When a two-dimensional (2D) nanosheet of PbBi₂Te₄ is calculated with DFT-r2SCAN, the calculated bandgap is 1.3 eV.

We ran HSE06@PBE on Rb₂PbSnCl₆ (P4/mmm, No. 123) and found that its calculated bandgap is 1.9 eV.

When HfPtS₂Se₂ (Pm, No. 6) (-1% axial strain in the [010] direction) is calculated with GW (G0W0 from PBE), the calculated bandgap is 1.1 eV.

When Al₂PSb (P3m1, No. 156) (-1% axial strain in the [112̄0] direction) is calculated with GW (G0W0 from PBE), the calculated bandgap is 1.0 eV.

We ran WC on a sheet of Sc2Ge2S5 and found that its calculated bandgap is 0.9 eV.

We ran HSEsol on Sb2PAs (P213) and found that its calculated bandgap is 0.0 eV.

When LaYAl₂O₆ (Imm2, No. 44) is calculated with HSE06@PBE, the calculated bandgap is 6.1 eV.

When NaLiV2O4 (P-3m1) is calculated with DFT-PBE, the calculated bandgap is 0.8 eV.

We ran GLLB-SC on tetragonal PbTiO3 (P4mm) and found that its calculated bandgap is 3.1 eV.

We ran HSE06@PBE on M'-type YTaO₄ and found that its calculated bandgap is 6.0 eV. When it is measured, the optical gap is 5.1 eV (at an unstated temperature, from absorption and luminescence, on a powder).

We ran HSE06@PBE on KBe₂BO₃F₂ (R32, No. 155) (+0.8% axial strain in the [112̄0] direction) and found that its calculated bandgap is 8.0 eV. Experimentally, unstrained KBe2BO3F2 (R32) has an optical gap of 8.43 eV (UV absorption edge).

We ran LAK on NaLaZr₂O₆ (P4/mmm, No. 123) and found that its calculated bandgap is 3.9 eV.

We ran B3PW91 on Cu2AlGaO4 (P-3m1) and found that its calculated bandgap is 2.9 eV. Experimentally, CuAl0.5Ga0.5O2 (alloy, R-3m) has a band gap of 2.84 eV (optical absorption).

When Cs₂SiF₆ (Fm3̄m, No. 225) (at a pressure of 5 GPa) is calculated with DFT-PBEsol, the calculated bandgap is 8.0 eV.

We ran DFT-PBE on Ba₂SrTi₃O₉ (Pmm2, No. 25) (-1% axial strain in the [010] direction) and found that its calculated bandgap is 1.9 eV.

We ran HSE06@PBE on Mg₃CdHgSSe₄ (Pm, No. 6) (-1.2% (001) biaxial strain) and found that its calculated bandgap is 1.6 eV.

We ran GW (G0W0 from PBE) on γ-GaSe (R3m, No. 160) and found that its calculated bandgap is 2.0 eV. Experimentally, it has a band gap of 2.0 eV.

When BaPbZr₂O₆ (Pmm2, No. 25) (+0.5% axial strain in the [010] direction) is calculated with HSE06@PBE, the calculated bandgap is 4.9 eV.

When YIn₂GaO₆ (R3, No. 146) (uniaxial [11̄00] strain of +2%, laterally clamped) is calculated with DFT-PBE, the calculated bandgap is 1.9 eV.

We ran GFN1-xTB (tight binding) on α-Si₃N₄ (P31c, No. 159) (-2.4% (0001) biaxial strain) and found that its calculated bandgap is 5.2 eV. Experiment gives unstrained Si3N4 (P31c) an optical gap of 5.6 eV (powder, diffuse reflectance edge).

We ran DFT-r2SCAN on NbO2 (I41/a) (-1.6% uniaxial strain along [001]) and found that its calculated bandgap is 0.4 eV. Experimentally, NbO2 (distorted rutile (tetragonal), I41/a) has a band gap of 0.76 eV (film, 300 K, spectroscopic ellipsometry and absorption spectroscopy).

When V₂CN (P4/mmm, No. 123) is calculated with DFT-r2SCAN, the calculated bandgap is 0.0 eV.

When InGaAl₂S₅O (P1, No. 1) is calculated with DFT-r2SCAN, the calculated bandgap is 1.9 eV.

We ran DFT-r2SCAN on MoFe₂Al (I4/mmm, No. 139) (-1.5% (001) biaxial strain) and found that its calculated bandgap is 0.0 eV.